- Sr2SnO4 [P42/ncm], P substituting for O (site 1 of 3), 1 in 16: r2SCAN lattice constant a 5.995 Å, lattice constant c 12.35 Å, mean distance from the doped site to its 2 nearest neighbours 2.431 Å, change in volume per atom 6.583 %
- Ce3TiSb5 [P6_3/mcm]: PBEsol lattice constant a 9.191 Å, lattice constant c 6.138 Å [experiment: a = 9.425 Å (295 K, powder X-ray diffraction)]
- stannite-type CZTS, hafnium substituting for tin, 12.5% Hf-doped: HSE06 lattice constant a 5.441 Å, lattice constant c 10.92 Å, mean distance from the doped site to its 4 nearest neighbours 2.409 Å, change in volume per atom 0.091 %
- NaSrLaF6 [P3]: PBEsol lattice constant a 6.179 Å, lattice constant c 3.806 Å